Calculated properties

Y2MnGa8 (Cmmm) | PBEsol | a: 5.909 Å | lattice constant b: 5.921 Å | cell length c: 11.11 Å
RbKSc2S4 (P-6m2) | r2SCAN | a: 3.835 Å | cell length c: 14.86 Å
cubic K2CsSb, selenium-for-antimony substitution (Se(Sb)), 1 in 8 | r2SCAN | a: 8.623 Å | average nearest-neighbor distance at the 8-coordinate dopant site: 3.688 Å | ΔV_atom/V_atom: -0.765 %
FeCrAs (#189), niobium-for-chromium substitution (Nb(Cr)), 1 in 9 | PBEsol (remark: not the ground state) | a: 5.941 Å | cell length c: 3.644 Å | average nearest-neighbor distance at the 15-coordinate dopant site: 2.798 Å | ΔV_atom/V_atom: 1.508 %
In2Ir2Sr (#139), germanium-for-indium substitution (Ge(In)), 1 in 10 | r2SCAN | a: 4.501 Å | cell length c: 10.93 Å | average nearest-neighbor distance at the 4-coordinate dopant site: 2.526 Å | ΔV_atom/V_atom: -1.458 %
SnGe (#187), silicon-for-germanium substitution (Si(Ge)) (site 3 of 3), 16.7% Si | r2SCAN | a: 4.310 Å | cell length c: 21.32 Å | average nearest-neighbor distance at the 4-coordinate dopant site: 2.628 Å | ΔV_atom/V_atom: -0.930 %
GaIn3Pd4Sr2 (#115) | r2SCAN | a: 4.739 Å | cell length c: 10.12 Å
ε-SnCu3 (#59) | r2SCAN | a: 4.280 Å | lattice constant b: 5.477 Å | cell length c: 4.788 Å | crystallographic density Dx: 9.153 g/cm³ | ⟨dNN⟩: 2.609 Å | shortest nearest-neighbor distance: 2.578 Å; vs lab value: a = 4.32, b = 5.49, c = 4.74 Å (diffraction, on the paper's own axes), density 8.9 g/cm³ (orthorhombic Cu3Ti type)
Mo2ZrSiC4 (#156), indium-for-zirconium substitution (In(Zr)), 1 in 4 | r2SCAN | a: 3.424 Å | cell length c: 10.22 Å | average nearest-neighbor distance at the 4-coordinate dopant site: 2.240 Å | ΔV_atom/V_atom: 0.530 %
AgPdF4 (#15) | r2SCAN | a: 7.329 Å | lattice constant b: 10.78 Å | cell length c: 5.549 Å
W2NbC3 (#187), boron-for-carbon substitution (B(C)) (next to 6 W), 1 in 12 | r2SCAN | a: 2.960 Å | cell length c: 8.585 Å | average nearest-neighbor distance at the 6-coordinate dopant site: 2.237 Å | ΔV_atom/V_atom: 0.782 %
InSb2Se4 (C2/m) | rev-vdW-DF2 | a: 7.109 Å | lattice constant b: 4.113 Å | cell length c: 12.88 Å | crystallographic density Dx: 6.057 g/cm³ | ⟨dNN⟩: 2.867 Å | average distance from Se to its 3 nearest neighbors: 2.875 Å